crystal, space group, case, observed, method, theoretical LDA band gap [eV]
L21 InNi₂Ti, -, compare: mixture, -, DFT (LDA), 0.00
LaRh3B2, P6/mmm, compare: mixture, "band gap = 0 eV (CaCu5 type, a metal, no gap)", DFT (LDA), 0.00
Cu3Au-type InNi₃, -, compare: mixture, "InNi3 (P63/mmc): band gap = 0 eV (a metal, no gap)", DFT (LDA), 0.00
ZrNb3C4, R-3m, compare: mixture, -, DFT (LDA), 0.00